Calculated properties

- ordered Ba5In0.5Ga0.5 (space group I4/mmm): HSE12s computed E_g 0.0 eV
- BaFeO6S (space group P312): PBEsol softest optical mode frequency at q = 0 (negative if unstable) 97.24 cm-1
- As4HgSc4Se (space group R3m): SCAN+rVV10 computed direct gap E_g,dir 1.636 eV
- AlBN2 (space group Pmc21), -1.2% (100) biaxial strain: r2SCAN cell volume per atom 8 A^3/atom
- Ag5Ba2LaSSe5 (space group Cm), +1% (010) biaxial strain, out-of-plane dimension fixed: r2SCAN50 computed E_g 4.4 eV
- TeO3 (space group R-3c), at 2 GPa: PBEsol (remark: without LO-TO splitting) highest phonon wavenumber at q = 0 (without LO–TO splitting) 806 cm-1
- AsNi5Si (space group P4/mmm), +1% strain along [001], no Poisson relaxation: r2SCAN DOS near E_F (about ±0.2 eV) 0.545 states/eV per atom, strain energy 0.861 meV per atom, applied uniaxial stress (σ > 0 for tension) 2.375 GPa
- BaBiInS5Sr (space group Cmc21): AM05 electron effective mass 0.29 m0
- BCRb (space group P63/mmc): r2SCAN computed E_g 0.2 eV
- I6PtSe2 (space group P-1): HSE06+D3(BJ) electron effective mass 0.17 m0
- CoPt8 (space group I4/mmm), +0.75% (001) biaxial strain: r2SCAN softest optical mode frequency at q = 0 (negative if unstable) 86.46 cm-1
- ordered Sn0.75Ge0.25C (space group Amm2): HSE06 computed E_g 2.2 eV
- B7N4P3 (space group I-4m2): PBEsol cell volume per atom 8 A^3/atom
- BiClI2Mg3 (space group Pm): r2SCAN electron effective mass 0.24 m0
- Cu4NbO12Ta3 (space group C2): r2SCAN ΔH_f -2.2 eV atom⁻¹
- Cd3STe3Zn (space group P3m1): Stillinger-Weber (force field) cell volume per atom 30 A^3/atom
- L12 Fe3Pt (space group Pm-3m), +3% (111) biaxial strain, out-of-plane dimension fixed: r2SCAN+SOC DOS near E_F (about ±0.2 eV) 0.789 states/eV per atom, maximum site-projected spin moment 3.130 Bohr magnetons, max. abs. orbital moment on a single atom 0.085 Bohr magnetons [lab value: unstrained Fe3Pt (Pm-3m): ordered moment = 2.7 μB (for Fe)]
- Be4Se2Te3Zn (space group I-4m2): PBEsol electron effective mass 0.29 m0
- MgCdZnTe3 (space group R3m): HSEsol computed direct gap E_g,dir 1.932 eV, hole conductivity effective mass (directional harmonic mean) 0.303 m0, arithmetic mean of the Voigt and Reuss shear moduli 16.17 GPa, E_VRH 43.21 GPa, second-order elastic constant C11 66.06 GPa, second-order elastic constant C12 33.48 GPa
- LaY (space group P-6m2): r2SCAN ΔH_f 0.0 eV atom⁻¹
- BaCuSr (space group I4mm): HSE06 second-order elastic constant C13 6.59 GPa, second-order elastic constant C33 31.71 GPa, second-order elastic constant C44 7.91 GPa, Poisson's ratio (Hill) 0.255, longitudinal wave velocity of the polycrystalline aggregate 2.620 km/s, aggregate shear-wave velocity V_S 1.503 km/s
- PbSi5 (space group Imm2): r2SCAN cell volume per atom 23 A^3/atom
- Pb3Ge5 (space group Amm2): PBEsol (remark: without LO-TO splitting) highest phonon wavenumber at q = 0 (without LO–TO splitting) 229 cm-1
- SSeSn4Te2 (space group R3m): revPBE0 computed E_g 1.0 eV
- Ag2Ni3Sn2 (space group R-3m): HISS+SOC cell volume per atom 16 A^3/atom
- Ru2TiV (space group P4/mmm): r2SCAN cell volume per atom 14 A^3/atom
- S2SeTeW2 (space group Cm), ε_[001] = -1%, uniaxial: rVV10 cell volume per atom 21 A^3/atom
- RhSbV (space group F-43m), at p = 2.5 GPa: r2SCAN+SOC computed E_g 0.0 eV
- NbNi2Al3 (space group P4/mmm): PET-OMat-S (machine-learned potential) second-order elastic constant C44 114.4 GPa, Poisson's ratio (Hill) 0.276, longitudinal wave velocity of the polycrystalline aggregate 6.675 km/s, aggregate shear-wave velocity V_S 3.710 km/s, Debye characteristic temperature from elastic data 515.5 K
- HKS (space group P21/m): LDA (remark: doubtful: it relaxed to a cell whose proportions differ from the given one's by over 8%; without LO-TO splitting) highest phonon wavenumber at q = 0 (without LO–TO splitting) 2570 cm-1
- CIrV2 (space group R3m), ε_[11-20] = +1%, uniaxial: PBEsol cell volume per atom 11 A^3/atom
- BaCuSn2 (space group R-3m): PBEsol bulk elastic modulus 50 GPa